{"formula": "AuCu₂In", "sg": "F4̄3m", "case": "P = 16 GPa", "xc": "SevenNet-l3i5 (machine-learned potential)", "remark": "without LO-TO splitting", "highest zone-center phonon [cm-1]": 176}
{"formula": "rocksalt CTi", "sg": "Fm3̄m", "xc": "PBEsol", "remark": "without LO-TO splitting", "highest zone-center phonon [cm-1]": 542}
{"formula": "Al₂NP", "sg": "R3m", "case": "uniaxially strained by +1% along [11̄00]", "xc": "PET-OMAD-S (machine-learned potential)", "remark": "without LO-TO splitting", "highest zone-center phonon [cm-1]": 644}
{"formula": "BaSrTi2O6", "sg": "Cm", "case": "+1% biaxial strain in the (001) plane", "xc": "rigid-ion Morse (force field)", "remark": "doubtful; without LO-TO splitting", "highest zone-center phonon [cm-1]": 697}
{"formula": "δ′-NNb", "sg": "P6₃/mmc", "xc": "PET-OMAD-S (machine-learned potential)", "remark": "without LO-TO splitting", "highest zone-center phonon [cm-1]": 656}
{"formula": "La₂O₆ScY", "sg": "P4/mmm", "xc": "PET-OMat-S (machine-learned potential)", "remark": "without LO-TO splitting", "highest zone-center phonon [cm-1]": 737}
{"formula": "Al₃O₆Sc", "sg": "P3̄m1", "xc": "PBEsol", "remark": "without LO-TO splitting", "highest zone-center phonon [cm-1]": 754}
{"formula": "Ge₂Si₂TiW", "sg": "C2", "xc": "SevenNet-l3i5 (machine-learned potential)", "remark": "without LO-TO splitting", "highest zone-center phonon [cm-1]": 380}
{"formula": "FeOCl-type BrNTi", "case": "uniaxially strained by -3% along [001]", "xc": "MACE-MPA-0+D3(BJ) (machine-learned potential)", "remark": "without LO-TO splitting", "highest zone-center phonon [cm-1]": 581}
{"formula": "NiRu", "sg": "P4/mmm", "case": "lattice fixed to that of NiFe", "xc": "r²SCAN", "remark": "without LO-TO splitting", "highest zone-center phonon [cm-1]": 295}
{"formula": "CuAu-ordered In₀.₅Ga₀.₅P", "sg": "P4̄m2", "xc": "PBE", "remark": "without LO-TO splitting", "highest zone-center phonon [cm-1]": 326, "measured": "In0.5Ga0.5P (alloy, F-43m): highest zone-centre phonon = 372 cm⁻¹ (infrared transmission)"}
{"formula": "Hg2ZnTe3", "sg": "I-4m2", "xc": "Stillinger-Weber (force field)", "remark": "without LO-TO splitting", "highest zone-center phonon [cm-1]": 258}
{"formula": "BaClNSr", "sg": "R3m", "case": "lattice fixed to that of BaSrNBr", "xc": "SevenNet-l3i5 (machine-learned potential)", "remark": "without LO-TO splitting", "highest zone-center phonon [cm-1]": 321}
{"formula": "WMoS4", "sg": "P-6m2", "case": "+1% uniaxial strain along [11-20]", "xc": "PBE+D3(BJ)", "remark": "without LO-TO splitting", "highest zone-center phonon [cm-1]": 465}
{"formula": "L10 NiFe", "sg": "P4/mmm", "xc": "PBEsol", "remark": "without LO-TO splitting", "highest zone-center phonon [cm-1]": 300}
{"formula": "hexagonal Na₃Sb", "xc": "PBEsol", "remark": "without LO-TO splitting", "highest zone-center phonon [cm-1]": 200}
{"formula": "Ba₂Cl₂KP", "sg": "P6̄m2", "xc": "PBE", "remark": "without LO-TO splitting", "highest zone-center phonon [cm-1]": 248}
{"formula": "Si₄TaTi₂Zr", "sg": "Pmmm", "xc": "PET-OMat-S (machine-learned potential)", "remark": "without LO-TO splitting", "highest zone-center phonon [cm-1]": 385}
{"formula": "BrCuHLi", "sg": "R3m", "xc": "PBE", "remark": "without LO-TO splitting", "highest zone-center phonon [cm-1]": 1668}
{"formula": "Mo4FeSe8", "sg": "F-43m", "xc": "MACE-MPA-0 (machine-learned potential)", "remark": "without LO-TO splitting", "highest zone-center phonon [cm-1]": 312}
{"formula": "ordered Cd₀.₅Zn₀.₅O", "sg": "P3m1", "xc": "PBE+D4", "remark": "without LO-TO splitting", "highest zone-center phonon [cm-1]": 528}
{"formula": "wurtzite InN", "sg": "P63mc", "case": "-0.75% biaxial strain in the (10-10) plane", "xc": "PBE", "remark": "without LO-TO splitting", "highest zone-center phonon [cm-1]": 551, "measured": "InN (F-43m): highest zone-centre phonon = 457 cm⁻¹ (film, Raman scattering)"}
{"formula": "Cu₅Ir₅NaY", "sg": "Cmm2", "xc": "PET-MAD-S 1.6 (machine-learned potential)", "remark": "without LO-TO splitting", "highest zone-center phonon [cm-1]": 318}
{"formula": "cubic GaSb", "xc": "PBE+SOC", "remark": "without LO-TO splitting", "highest zone-center phonon [cm-1]": 209, "measured": "highest zone-centre phonon = 226 cm⁻¹ (by Raman scattering, on a bulk sample)"}